Q: What does WC give for zincblende aluminium arsenide(110) (4.0 Å thick film) (remark: doubtful: it includes the strain energy of another functional's geometry)?
A: The surface energy is 0.7 J/m².

Q: What does DFT (LDA) give for Nb3As3IBr2 (Cm)?
A: The density of states within about 0.4 eV of the Fermi level is 0.568 states/eV per atom.

Task: estimate the DFT-PBE result for Sn₂Ni₃Sb₂(110) (C2/m, monoclinic) (7.7 Å thick film).
Answer: surface energy 0.8 J/m²

Task: estimate the DFT-PBEsol result for In₅P₃AsSb(112̄0) (R3m, rhombohedral) (8.7 Å thick film) (remark: doubtful: it includes the strain energy of another functional's geometry).
Answer: surface energy 0.5 J/m²

Q: What does DFT (r2SCAN) give for the (001) surface of In2MoO6 (P42/mnm) (9.6 Å film)?
A: The surface energy is 1.3 J/m².

Task: estimate the DFT (r2SCAN) result for Ge substituting for Ga (site 2 of 4) in Ga4Al2As5N (Pm) (1 in 8).
Answer: lattice constant a 6.702 Å, lattice constant b 3.872 Å, lattice constant c 9.435 Å, mean distance from the doped site to its 4 nearest neighbours 2.427 Å and change in volume per atom 0.464 %

Task: estimate the HSE06@PBE result for GeSiO4 (Cc).
Answer: calculated smallest direct gap 6.216 eV

Task: estimate the DFT-PBEsol result for AlIn₂As₃(010) (Imm2, orthorhombic) (6.3 Å thick film).
Answer: mean distance to the nearest neighbour 2.540 Å, distance between the film's outermost nuclei 4.533 Å and shortest distance between two atoms 2.504 Å

Q: What does DFT-PBE give for AlGaAsSb(112̄0) (R3m, rhombohedral) (6.2 Å thick film) (remark: doubtful: it includes the strain energy of another functional's geometry)?
A: The surface energy is 0.5 J/m².

Q: What does DFT-PBEsol give for BeNaSb (P6₃/mmc, hexagonal) (-1.6% biaxial strain in the (0001) plane)?
A: The lattice constant a is 4.074 Å and the lattice constant c is 9.225 Å.
When unstrained BeNaSb (Ni2In type, P63/mmc) is measured, a = 4.144, c = 9.32 Å (X-ray diffraction).

Task: estimate the HSE06@PBE result for TlAgTe(010) (Pnma, orthorhombic) (4.9 Å thick film).
Answer: ionization energy 4.2 eV

Q: What does PET-OMat-S (machine-learned potential) give for a neutral Ge vacancy (site 1 of 8) in SiGe (P21) (32-atom cell, Ge-rich)?
A: The formation energy is 2.7 eV.

Q: What does HSE03 give for stishovite (silicon(IV) oxide)?
A: The calculated widest gap near the Fermi level is 7.161 eV and the calculated gap between filled and empty levels is 7.161 eV.
In the lab, SiO2 (P42/mnm) shows an optical gap of 8.75 eV (single crystal, 290 K, optical absorption threshold).

Q: What does DFT (r2SCAN) give for Ba₂SbVO₆ (Fm3̄m, cubic)?
A: The magnetic moment is 0.2 μB per atom.

Q: What does DFT-PBEsol give for CuSrSb (P6₃/mmc, hexagonal)?
A: The volume is 25 Å³ per atom.

Task: estimate the DFT-PBE result for GaInSb₂ (P3m1, trigonal).
Answer: lowest optical phonon at the zone centre (negative if imaginary) 32.79 cm⁻¹